Formula  Symmetry  System  Functional  Remark  Result  lab value
Ga2Al2As3P  Fmm2  -  PBE  -  heat of formation -0.44 eV/atom  -
InGa<sub>3</sub>SeS<sub>3</sub>  P3m1, #156  -  LAK  -  calculated VBM–CBM gap 1.97 eV  -
(100)-oriented ScPO<sub>4</sub> surface  I-4, #82  slab thickness = 11.4 Å  r2SCAN  -  E<sub>vac</sub> − E<sub>CBM</sub> 3.37 eV  -
ordered PtTe<sub>1.75</sub>S<sub>0.25</sub>  P3, #143  Bi substituting for Te (Bi<sub>Te</sub>) (site 2 of 3), substituted fraction x = 1/21  r2SCAN+D3(BJ)  -  cell parameter a 7.979 Å; c 5.268 Å; avg. dopant–NN distance (3 neighbors) 2.758 Å; volumetric strain based on volume per atom 0.288 %  -
SrSnP  -  thin film exposing the (100) face, thickness t ≈ 9 Å (ordered-cell indices), Sb substitution at the outermost Sn sites  PBEsol  -  mean nearest-neighbour (NN) spacing 2.637 Å; thickness between the outermost atoms 6.499 Å; first-neighbor distance from a substitutional site to the film's host atoms 2.423 Å  -
(100)-oriented tetragonal ZrO<sub>2</sub> surface  -  slab thickness = 9.1 Å  PBE  -  E<sub>vac</sub> − E<sub>CBM</sub> 2.19 eV  ZrO2 (phase not stated): electron affinity 2.07 eV
Bi<sub>2</sub>Sb<sub>4</sub>Te<sub>9</sub>  -  isolated sheet  rSCAN  doubtful: it includes the strain energy of another functional's geometry  heat of formation -0.16 eV/atom  -
MoS<sub>2</sub>  -  isolated sheet  SCAN  -  E<sub>vac</sub> − E<sub>CBM</sub> 4.50 eV  -
NaTlGeF<sub>6</sub>  F-43m, #216  -  PBEsol  -  bulk elastic modulus 36 GPa  -
LiTa<sub>2</sub>S<sub>4</sub>  P-3m1, #164  isolated sheet, 2-layer stack  LDA  -  D(E) averaged from about 0.2 eV below to about 0.2 eV above E<sub>F</sub> 0.379 states/eV per atom  -
(10-10)-oriented Pt<sub>2</sub>Al<sub>3</sub> surface  P-3m1, #164  slab thickness = 3.6 Å  PBE  doubtful: it includes the strain energy of another functional's geometry  surface energy per unit area 1.84 J/m2  -
ordered Ge<sub>0.625</sub>Si<sub>0.375</sub>  P1, #1  In substituting for Si (In<sub>Si</sub>) (site 3 of 3), substituted fraction x = 1/12  PBEsol  -  cell parameter a 3.981 Å; lattice parameter b 6.857 Å; c 6.882 Å; avg. dopant–NN distance (4 neighbors) 2.560 Å; volumetric strain based on volume per atom 1.675 %  -
ordered Cd<sub>0.25</sub>Zn<sub>0.75</sub>O  P3m1, #156  -  r2SCAN  -  cell parameter a 3.299 Å; c 21.75 Å  -
Co  Fm-3m  -  SevenNet-0 (machine-learned potential)  -  cell volume per atom 10.9 Å3/atom  volume 11.13 Å³/atom (diffraction)
(11-20)-oriented Ga<sub>2</sub>AlP<sub>2</sub>Sb surface  P3m1, #156  slab thickness = 6.0 Å  PBE+D3  -  E<sub>vac</sub> − E<sub>CBM</sub> 4.76 eV  -
Ni<sub>2</sub>PtPd<sub>3</sub>Si<sub>3</sub>  Amm2, #38  -  PBEsol  -  cell volume per atom 13.2 Å3/atom  -
tsumoite (BiTe)  -  neutral interstitial C (C<sub>i</sub>), 36-atom simulation cell, Bi-rich chemical potentials  PBE+D3(BJ)  -  energy of formation 4.80 eV  -
ZnS  Imm2, #44  -  BLYP  -  calculated VBM–CBM gap 1.86 eV  ZnS (sphalerite, F-43m): band gap 3.6 eV (at Γ)
η-AuSn<sub>4</sub>  Ccce, #68  -  LDA  -  D(E) averaged from about 0.4 eV below to about 0.4 eV above E<sub>F</sub> 0.394 states/eV per atom  -
NaBiF6  Fm-3m  neutral V_Na, 32-atom supercell, elemental reference states  r2SCAN  -  energy of formation 8.44 eV  -
Si<sub>4</sub>C<sub>3</sub>Ge  Amm2, #38  Sn substituting for Ge (Sn<sub>Ge</sub>), substituted fraction x = 1/4  r2SCAN  -  cell parameter a 3.154 Å; lattice parameter b 6.723 Å; c 9.600 Å; avg. dopant–NN distance (4 neighbors) 2.442 Å; volumetric strain based on volume per atom 0.960 %  -
claudetite (As<sub>2</sub>O<sub>3</sub>)  -  -  PBE+D3(BJ)  -  heat of formation -1.13 eV/atom  formation enthalpy -313 kcal/mol for As4O6 (monoclinic, 298 K)
(001)-oriented alpha-cristobalite SiO<sub>2</sub> surface  -  slab thickness = 10.7 Å  RPBE  -  E<sub>vac</sub> − E<sub>CBM</sub> 4.35 eV  SiO2 (amorphous): electron affinity 0.9 eV (298 K)
TiSi<sub>2</sub>C<sub>3</sub>  P6<sub>3</sub>mc, #186  -  PBE  -  heat of formation -0.16 eV/atom  -